monoclinic WTi4 (C2/m, No. 12) by vdW-DF2 -> V/N 17.6 Å³/atom
Hf2ZrCo3Ni3Ga3 (Imm2) by TM (remark: doubtful: it includes the strain energy of another functional's geometry) -> heat of formation -0.54 eV per atom
tetragonal Rb2NiBr5 (I4mm, No. 107) by SevenNet-l3i5 (machine-learned potential) -> elastic tensor component C44 4.76 GPa, Poisson's ratio (Hill) 0.353, longitudinal acoustic velocity (polycrystalline average) 2.109 km s⁻¹, transverse elastic wave velocity in the polycrystal 1.004 km s⁻¹, Debye temperature from elastic wave velocities 102.2 K
tetragonal WNi3 (I4/mmm, No. 139), under 5 GPa by r2SCAN meta-GGA -> lowest optical phonon frequency at Γ (imaginary shown as negative) 188.7 cm-1
ErSF (P4/nmm) by HSE12s (remark: not the ground state) -> highest spin moment of any atom 2.928 Bohr magnetons
tetragonal BiCuSeO (P4/nmm, No. 129), (001) in-plane biaxial strain of +0.75% by r²SCAN0 (remark: doubtful) -> computed bandgap 2.04 eV; vs experiment: unstrained BiCuSeO (ZrSiCuAs type, P4/nmm): band gap = 0.8 eV (indirect)
Mg3BN3 (P4/mmm), -1.6% biaxial strain in the (001) plane by optB88-vdW -> computed bandgap 0.37 eV
tetragonal MgCu2SiS4 (I-42m, No. 121), (001) in-plane biaxial strain of +0.75% by r2SCAN meta-GGA -> V/N 18.7 Å³/atom; vs experiment: unstrained MgCu2SiS4 (Pmn21): volume = 18.83 Å³/atom (293 K, diffraction)
ZrAuGa2 (P4/mmm), at 1.5 GPa by r2SCAN meta-GGA -> unit cell dimension a 4.183 Å, lattice parameter c 3.944 Å, D_calc 10.29 g/cm³, average nearest-neighbor distance ⟨d_NN⟩ 2.875 Å, ⟨d_NN⟩ (Au site, 12-fold coordination) 2.902 Å
cubic CaMgIn2 (Fm-3m, No. 225) by SevenNet-l3i5 (machine-learned potential) -> bulk modulus K 38 GPa
tetragonal ZnIn2SiN4 (I-42m, No. 121) by DFT (PBEsol) -> heat of formation -0.39 eV per atom
monoclinic LaHgHfAs3 (P2_1/m, No. 11) by TM -> density of states N(E) averaged over approximately E_F ± 0.4 eV 0.259 states/eV per atom
tetragonal Sc2InAlN4 (P4mm, No. 99), (001) biaxial strain, ε_∥ = +2.25%, ε_⊥ = 0 by DFT (PBEsol) -> total energy per atom referenced to zero strain 14.73 meV atom⁻¹, ⟨σ_∥⟩ (tension positive) 9.305 GPa
tetragonal Sc3NiAu2 (P4/mmm, No. 123) by DFT (PBEsol) -> bulk modulus K 117 GPa
monoclinic Ba2Ag2Bi2Se5S (Pm, No. 6) by DFT-LDA (remark: doubtful: it includes the strain energy of another functional's geometry) -> mixing energy relative to BaAgBiSe3 and BaAgBiS3 in the P21/m structure 2.161 meV atom⁻¹
rhombohedral LaFeO3, under uniaxial strain of -1% in the [0001] direction by DFT-LDA -> density of states N(E) averaged over approximately E_F ± 0.2 eV 0.479 states/eV per atom, spin polarisation in the vicinity of the Fermi level -50.07 %, highest spin moment of any atom 3.475 Bohr magnetons; vs experiment: unstrained LaFeO3 (orthorhombic perovskite, Pnma): ordered moment = 4.6 μB (for Fe)
Cs2AgBiCl6 double perovskite by r²SCAN+D3(BJ)-ATM -> V/N 31.2 Å³/atom; vs experiment: volume = 31.43 Å³/atom (293 K, diffraction)
Cr3Si-type Ti3Hg by HISS (remark: without LO-TO splitting) -> highest Γ-point phonon frequency 356 cm-1
orthorhombic SiTe (Cmc2_1, No. 36) by r²SCAN+rVV10 -> V/N 28.7 Å³/atom
RbK2LaCl6 (R3), +4.5% uniaxial strain along [0001] by r2SCAN meta-GGA -> lowest optical phonon frequency at Γ (imaginary shown as negative) 50.51 cm-1, mean electronic dielectric constant ε_∞ 2.298, polarization-averaged long-wavelength refractive index 1.516, n_e − n_o 0.000
TaNb4N5 (Amm2) by OFR2 -> computed bandgap 0.00 eV
orthorhombic CN (Pnnm, No. 58) by r²SCAN+D3(BJ) -> lowest optical phonon frequency at Γ (imaginary shown as negative) 301.2 cm-1, mean electronic dielectric constant ε_∞ 5.041, polarization-averaged long-wavelength refractive index 2.245; vs experiment: CN (Pbca): refractive index = 1.462 (film, at 670 nm, 100 K, two-laser interferometry)
monoclinic RbTaOI2Br2 (C2, No. 5) by DFT (PBEsol) -> computed bandgap 1.00 eV
tetragonal Au2HgSiTe4 (I-42m, No. 121) by DFT (PBEsol) -> lowest optical phonon frequency at Γ (imaginary shown as negative) 16.02 cm-1
cubic CdZnAl4O8 (F-43m, No. 216) by DFT-LDA (remark: doubtful: it includes the strain energy of another functional's geometry) -> heat of formation -2.86 eV per atom
orthorhombic Ca2AuBi (Immm, No. 71) by r2SCAN meta-GGA -> unit cell dimension a 5.356 Å, unit-cell parameter b 5.357 Å, lattice parameter c 7.575 Å, D_calc 7.427 g/cm³, average nearest-neighbor distance ⟨d_NN⟩ 3.280 Å, Au–neighbour distance averaged over the 8 closest atoms 3.280 Å
rhombohedral NaSr2InBr6 (R3, No. 146) by r2SCAN meta-GGA -> heat of formation -2.04 eV per atom
orthorhombic TiSe (Pnma, No. 62) by DFT-LDA -> V/N 16.5 Å³/atom; vs experiment: volume = 17.56 Å³/atom (diffraction)
Ca3MgTe4 (P-43m) by r2SCAN meta-GGA -> V/N 41.6 Å³/atom
trigonal WMo3Se4Te4 (P3m1, No. 156) by SCAN+rVV10 -> computed minimum vertical band gap 0.580 eV
triclinic AsPO2F2 (P1, No. 1) by rVV10 -> V/N 15.6 Å³/atom
hexagonal TaAu3 (P-6m2, No. 187) by HSE12s -> V/N 17.7 Å³/atom